Simulation summary

## V4O (Pm-3m, No. 221), in the V4N lattice
PBE results
density of states within about 0.2 eV of the Fermi level: 1.352 states/eV per atom

## ferroelectric lithium metaniobate, uniaxially strained by -3% along [1-100]
PBEsol results
theoretical band gap: 3.43 eV
lab value: unstrained LiNbO3 (R3c): band gap = 4.0 eV (approximate)

## Hf2ZrSe6 (P-3m1, No. 164)
PBE+D3(BJ) results
volume: 24.3 Å³ per atom

## LaScAl2O6 (R32, No. 155)
LDA results
hole mass (harmonic mean over directions): 0.989 m_e

## ordered Si0.5Sn0.5 (I-4m2, No. 119), pressurized to 6 GPa
GFN1-xTB (tight binding) results
volume: 18.0 Å³ per atom

## Sc5AlN6 (C2/m, No. 12)
HSE06 results
theoretical band gap: 1.19 eV

## Rh3Se8 (R-3, No. 148)
PBEsol results
volume: 19.0 Å³ per atom
lab value: volume = 19.29 Å³/atom (diffraction)

## MnCl3 (P3212)
r²SCAN+rVV10 results
remark: not the ground state; doubtful: the cells may differ in a second way, such as a distortion that only some of them made, so their differences needn't come from the stated change
volume: 23.0 Å³ per atom

## WVSeTe3 (P3m1), on the lattice of WMoSeTe3
vdW-DF-cx results
largest spin moment on one atom: 0.966 μB

## TiNiGe2Si2 (C2)
PBE results
volume: 15.0 Å³ per atom

## lanthanum lutetium oxide (P3m1, No. 156), uniaxially strained by -0.75% along [11-20]
PBE results
energy relative to the unstrained cell: -0.067 meV/atom
uniaxial stress, positive in tension: 0.089 GPa

## EuScMn4P4 (P2/m), +1.6% uniaxial strain along [010]
SevenNet-0 (machine-learned potential) results
energy relative to the unstrained cell: 1.344 meV/atom
uniaxial stress, positive in tension: 1.691 GPa

## ordered In0.5Ga0.5N (P4/mmm, No. 123)
SevenNet-l3i5 (machine-learned potential) results
volume: 11.6 Å³ per atom

## CuPt-ordered Ga2PAs (R3m)
AM05 results
remark: without LO-TO splitting
top optical phonon: 352 cm⁻¹

## PbMg2Se3 (P-3m1)
PBEsol results
energy of formation: -0.99 eV per atom

## HfCo6Ge6 (P6/mmm, No. 191), +2.4% isotropic strain within the (0001) plane
PBE results
density of states within about 0.4 eV of the Fermi level: 0.707 states/eV per atom

## V5Cu4Ga4 (I4/m, No. 87)
PBE results
lattice constant a: 9.479 Å
lattice constant c: 3.998 Å

## ordered Hf0.5Zr0.5O2 (P-4m2, No. 115), +1% isotropic strain within the (110) plane
MACE-MPA-0 (machine-learned potential) results
energy relative to the unstrained cell: 2.707 meV/atom
mean in-plane stress, positive in tension: 3.661 GPa

## GeHf5N8 (Pm, No. 6)
LDA results
remark: doubtful
hole mass (harmonic mean over directions): 1.974 m_e

## ordered PbSe0.5Te0.5 (Pm, No. 6), +1.5% isotropic strain within the (010) plane
r²SCAN results
longest distance from Se to its first shell of neighbours: 3.434 Å
strain normal to the (010) plane: -0.944 %

## tricesium bismuthide (Fm-3m, No. 225), pressurized to 2 GPa
PBE results
volume: 45.6 Å³ per atom

## ScGaN2 (P3m1)
HSEsol results
theoretical smallest direct gap: 3.255 eV

## H4Pb2CuO4Cl2 (P4mm), +1% biaxial strain in the (001) plane
PBEsol results
largest spin moment on one atom: 0.605 μB
energy relative to the unstrained cell: 0.688 meV/atom
mean in-plane stress, positive in tension: 0.948 GPa

## SnSb2S2Te2 (R3m, No. 160), -1.2% isotropic strain within the (0001) plane
r²SCAN results
theoretical smallest direct gap: 0.343 eV

## MgCdZnS3 (P3m1, No. 156)
PBE results
remark: doubtful: it includes the strain energy of another functional's geometry
energy of formation: -0.80 eV per atom

## TaCrCN (P3m1)
r²SCAN results
energy of formation: -0.36 eV per atom

## Zn4S2SeTe (Pmm2, No. 25)
PBEsol results
lattice constant a: 3.980 Å
lattice constant b: 3.981 Å
lattice constant c: 11.13 Å
density: 5.012 g/cm³
mean distance to the nearest neighbour: 2.403 Å
shortest distance from Se to its first shell of neighbours: 2.439 Å

## AgHfS2 (R3m, No. 160)
SevenNet-l3i5 (machine-learned potential) results
volume: 19.5 Å³ per atom

## cubic trilithium bismuthide, -1.2% isotropic strain within the (001) plane
PBE+D3(BJ) results
remark: without LO-TO splitting
top optical phonon: 351 cm⁻¹

## hexagonal nickel monoantimonide
r²SCAN results
volume: 17.1 Å³ per atom
lab value: volume = 17.22 Å³/atom (diffraction)

## Mo3ReS6Se2 (P3m1, No. 156)
GFN1-xTB (tight binding) results
remark: doubtful: it relaxed to a cell whose proportions differ from the given one's by over 8%
volume: 18.2 Å³ per atom

## LaAgOSe (I41md, No. 109)
PBEsol results
volume: 19.5 Å³ per atom